* Eu4Ir7Rh3B4 (R-3m, #166): PBE+U net magnetic moment 1.50 μB per atom
* Y2FeAlO6 (Fm-3m, #225), in the unit cell of La2FeAlO6: DFT-PBE net magnetic moment 0.50 μB per atom
* V2TaNbO8 (Imm2), -2.4% uniaxial strain along [010]: DFT-PBE net magnetic moment 0.33 μB per atom
* NiFe (I41/amd, #141): DFT-PBE net magnetic moment 1.63 μB per atom [experimental value: Fe0.5Ni0.5 (alloy, Fm-3m): saturation moment per atom = 1.65 μB (magnetisation)]
* CrN (P63/mmc), on the lattice of MoN: DFT-PBE net magnetic moment 0.33 μB per atom
* cubic perovskite BaRuO3 (Pm-3m), +2.25% shear strain between [110] and [001]: DFT-PBEsol net magnetic moment 0.25 μB per atom [experimental value: unstrained BaRuO3 (3C cubic perovskite, Pm-3m): saturation moment per atom = 0.16 μB]
* BaCrSb2 (I4/mmm, #139), at a pressure of 2 GPa: LAK net magnetic moment 0.00 μB per atom
* MgMnSe2 (P-4m2, #115), at a pressure of 1.5 GPa: r2SCANh net magnetic moment 0.00 μB per atom
* CdI2-type CoBr2: DFT (LDA) net magnetic moment 1.00 μB per atom
* Mg4VN4 (P-43m), -2.4% biaxial strain in the (001) plane: r2SCAN+rVV10 net magnetic moment 0.11 μB per atom
* WVO4 (Cmmm): DFT-r2SCAN net magnetic moment 0.36 μB per atom
* ScTiCu2 (P4/mmm, #123), -3.6% equibiaxial strain in (001): PBE+D2 net magnetic moment 0.00 μB per atom
* ScFeGe (P-62m): DFT-PBEsol net magnetic moment 0.51 μB per atom
* Ni3Ag4 (I4/mmm, #139): SCAN net magnetic moment 0.21 μB per atom
* Y2CrSbO7 (Imma, #74): PBE+U net magnetic moment 0.27 μB per atom [experimental value: Y2CrSbO7 (pyrochlore, Cr/Sb disordered, Fd-3m): saturation moment per atom = 0.2355 μB (powder, in a saturating field, SQUID magnetometry)]
* Na4VCr3O8 (C2/m): PBE+U net magnetic moment 0.06 μB per atom